DFT results

At the r2SCAN+D3(BJ) level, BiSbTe3 in C2/m shows a calculated bandgap of 0.4 eV. According to DFT (PBEsol), VIrRhCo in Pmmm (at 4 GPa) has a calculated bandgap of 0.0 eV. At the PET-OMat-S (machine-learned potential) level, InGaB4As6 in Cm (-3% uniaxial strain along [001]) shows an atomic volume of 17 Å^3/atom. At the TM level, Cd3PbS4 in Pm (remark: doubtful: it relaxed to a cell whose proportions differ from the given one's by over 8%) shows an atomic volume of 26 Å^3/atom. According to HSE06 hybrid DFT, IrCo2Cu2Al in Imm2 (at 12 GPa) has an average DOS within approximately ±0.2 eV of the Fermi level of 0.246 states/eV per atom, a spin polarization around the Fermi energy of -4.28 % and a maximum local spin moment of 2.154 μ_B. Experiment gives GeTe2 (phase not stated) an optical gap of 0.81 eV (film, annealed at 120 °C, partly crystallised, Tauc plot). At the rev-vdW-DF2 level, GeTe2 in P21/c shows a calculated bandgap of 0.0 eV. When BrNdS (P21/c) is measured, the volume is 27.81 Å³/atom (diffraction). According to SevenNet-0 (machine-learned potential), BrNdS in P4/nmm has an atomic volume of 25 Å^3/atom. At the PET-OMat-S (machine-learned potential) level, CdS4Sn3 in Pm-3m shows a B0 of 58 GPa. At the HSE06 hybrid DFT level, Au4Bi4Cu in I-42m (P = 4 GPa) shows an atomic volume of 23 Å^3/atom. According to MGGAC, YbI2 in Pnma (remark: 4f levels left out) has a directionally averaged hole effective mass (harmonic mean) of 0.746 mₑ. According to r2SCAN+rVV10, C4H12F4O2S2Pb2 in P-1 (at 4.5 GPa) has a conduction-band effective mass of 1.56 mₑ. At the r2SCAN meta-GGA level, Co6PtRh in P4/mmm (-4.5% (100) biaxial strain) shows a magnetization M of 1.6 Bohr magnetons per atom. At the optB86b-vdW level, Al2B5GaN8 in P3m1 shows an average DOS within approximately ±0.4 eV of the Fermi level of 0.089 states/eV per atom. According to DFT (PBEsol), K4NiP2 in R-3m (on the lattice of K4PtP2) has a maximum local spin moment of 0.846 μ_B. According to HSE06 hybrid DFT, Hf3InC in Cmcm has an average DOS within approximately ±0.2 eV of the Fermi level of 0.411 states/eV per atom. At the PET-OMAD-S (machine-learned potential) level, ordered In0.375Ga0.625As in R3m (ordered, space group R3m, 12% unlike pairs) shows a formation energy from the elements of -0.2 eV/atom. At the PET-MAD-S 1.6 (machine-learned potential) level, InNTi2 MAX phase (+0.8% (10-10) biaxial strain) shows an atomic volume of 15 Å^3/atom. At the r2SCAN meta-GGA level, Al6NbTi in Cmme (P = 6 GPa) shows a longest Al bond length in the first coordination shell of 2.841 angstrom and a volume change of -4.268 %. According to HISS, Au4Ti in I4/m (+1.5% strain along [100], no Poisson relaxation) has an average DOS within approximately ±0.2 eV of the Fermi level of 0.297 states/eV per atom, an energy difference ΔE with respect to the unstrained lattice of 2.254 meV per atom and a uniaxial stress (tension positive) of 2.881 GPa. At the DFT-LDA level, AlMnNbRh in F-43m shows a formation energy from the elements of -0.5 eV/atom. At the PET-OMat-S (machine-learned potential) level, Al2Ge3Zr5 in R-3m shows a wavenumber of the lowest-lying optical phonon at the Brillouin zone centre (negative if imaginary) of 52.51 cm^-1. According to DFT (PBEsol), CoZn5Zr in P4/mmm has an atomic volume of 15 Å^3/atom. At the SCAN+rVV10 level, CoW in Pmma shows an average DOS within approximately ±0.4 eV of the Fermi level of 0.803 states/eV per atom. According to HISS, Mn2SeTe in P3m1 (remark: not the ground state) has a C44 of 12.84 GPa, a maximum local spin moment of 4.702 μ_B, an isotropic Poisson ratio (VRH) of 0.360, a longitudinal acoustic velocity (polycrystalline average) of 3.874 km s⁻¹, an aggregate shear-wave velocity VS of 1.811 km s⁻¹ and a θD from elastic constants of 196.1 K. According to r2SCAN meta-GGA, PdPtSeTe3 in P3m1 has a wavenumber of the lowest-lying optical phonon at the Brillouin zone centre (negative if imaginary) of 30.50 cm^-1. At the TPSS level, Rb3O4F in I4/mmm (remark: doubtful: it includes the strain energy of another functional's geometry) shows a formation energy from the elements of -1.2 eV/atom. At the r2SCAN+D3(BJ) level, CNH6F in R3m (remark: doubtful) shows a directionally averaged hole effective mass (harmonic mean) of 3.706 mₑ. According to BEEF-vdW, CaO4Sc2 in Pnma (P = 10 GPa) has a calculated bandgap of 3.6 eV. At the optB88-vdW level, C10H20MgO12 in P-1 shows a conduction-band effective mass of 2.08 mₑ. At the DFT (PBEsol) level, Hg2PbTe3 in Cmc21 shows a calculated minimum direct energy gap of 1.150 eV. At the DFT (PBEsol) level, AlAsIn4N4 in R3m (uniaxially strained by -1.2% along [0001]) shows an atomic volume of 16 Å^3/atom. At the evGW@r2SCAN level, As2Ba3In2P2 in Cm (-0.75% (001) biaxial strain) shows a calculated bandgap of 0.7 eV.